Crystal  Symmetry  Case  Theory  Remark  Result  measured
CdHg2Zn2S5  R3m  Al substituting for Cd, 1 in 4  MS-PBEl  doubtful: it includes the strain energy of another functional's geometry  substitution energy E_sub -0.66 eV  -
calcium iron oxide (CaFeO3)  Pnma, no. 62  (100) facet, 7.9 Å thick film  PBEsol+DMFT  -  maximum PM-phase persistent d-shell moment 3.805 μ_B; largest instantaneous d-shell magnetic moment 3.954 μ_B  -
magnesium boride (MgB7)  C2/m, no. 12  substitutional N impurity at the B site (site 2 of 5), 1 out of 56  HSE  -  calculated max. energy gap near E_F 1.189 eV; calculated E_LUMO − E_HOMO 0.613 eV  undoped MgB7 (Imma): band gap = 1.9 eV (single crystal, UV-vis spectroscopy)
titanium indium nitride (Ti2InN)  R3m, no. 160  (11-20) facet, 4.6 Å thick film  LDA  -  density of states N(E) averaged over approximately E_F ± 0.2 eV 0.561 states/eV per atom  -
Zr-Pd-Ag compound ZrPdAg  I4mm, no. 107  (110) facet, 12.3 Å thick film  HSE  -  vacuum work function 4.22 eV  -
zinc molybdenum nitride (Zn3MoN4)  Pmn2_1, no. 31  substitutional In impurity at the Zn site (site 2 of 2), 1 out of 12  HSE  -  calculated max. energy gap near E_F 3.206 eV; calculated E_LUMO − E_HOMO 0.000 eV  -
Ca-Pt-Ga compound CaPtGa  P-6m2, no. 187  neutral vacancy on the Ca sublattice, 36-atom simulation cell  HSEsol  -  density of states N(E) averaged over approximately E_F ± 0.4 eV 0.447 states/eV per atom  -
Sn2Ge3SeTe4  R3m, no. 160  -  LDA  -  calculated band gap E_g 0.36 eV  -
Pt-Sn compound Pt3Sn4  C2/m, no. 12  -  r²SCAN  -  ΔH_f -0.47 eV/atom  -
In-Sn compound In5Sn6  C2/m, no. 12  (110) facet, 16.2 Å thick film  HSE  doubtful: it includes the strain energy of another functional's geometry  γ_surf 0.28 J/m^2  -
yttrium oxide (Y2O3)  C2/m, no. 12  -  PET-MAD-S 1.6 (machine-learned potential)  -  Hill shear modulus 46.49 GPa; polycrystalline Young's modulus (Hill) 125.8 GPa; VRH Poisson's ratio 0.353; polycrystalline P-wave velocity 6.089 km s⁻¹; S-wave velocity of the polycrystalline material 2.902 km s⁻¹; Debye temperature from elastic constants 407.3 K  Y2O3 (Ia-3): shear modulus = 67 GPa, Young's modulus = 173 GPa (polycrystal, 293 K), Poisson's ratio = 0.3, longitudinal speed of sound = 6.88 km/s (at room temperature, by a pulse-echo method, on a polycrystal); Y2O3 (bixbyite, Ia-3): Debye temperature = 460 K; Y2O3 (cubic, Ia-3): transverse speed of sound = 3.609 km/s (polycrystal, 298 K, resonance)
HfSnS2Te2  P3m1, no. 156  substitutional Bi impurity at the Te site (site 4 of 4), 1 out of 12  HISS  -  density of states N(E) averaged over approximately E_F ± 0.4 eV 0.216 states/eV per atom  -
Sr-Mg-Y compound SrMg5Y4  P4/mmm, no. 123  neutral vacancy on the Mg sublattice (site 3 of 3), 40-atom supercell, referenced to the pure elements  r2SCAN+rVV10  -  defect formation energy 1.83 eV  -
half-Heusler ScPtSn  -  (110) facet, 11.2 Å thick film  BEEF-vdW  -  vacuum work function 4.22 eV  -
ε-VPO5  Cc, no. 9  substitutional Si impurity at the P site, 1 out of 4  PBEsol+U  -  total spin magnetic moment of the cell 1 μ_B; maximum local spin moment 0.115 μ_B  -
Ru-Cu-Al compound RuCuAl3  I4mm, no. 107  (110) facet, 8.8 Å thick film  BLYP  -  vacuum work function 4.03 eV  -